Calculated properties

With LAK, we obtain for the (10-10) surface plane of LiMgP [P-62m] (17.0 Å slab) a computed band-gap energy of 1.0 eV. In the lab, bulk LiMgP (cubic MgAgAs type (C1b, half-Heusler), F-43m) shows a band gap of 2.3 eV (powder, 300 K, UV-Vis diffuse reflectance).